Cs2NaScCl6 double perovskite: calculated and measured properties

### Lattice constant a
| source | value | notes |
|---|---|---|
| HSE06 | 10.6 Å | calculated |
| experiment | 10.488 Å | X-ray powder diffraction |
| experiment | 10.488 Å | elpasolite (cubic K2NaAlF6 type), powder X-ray diffraction |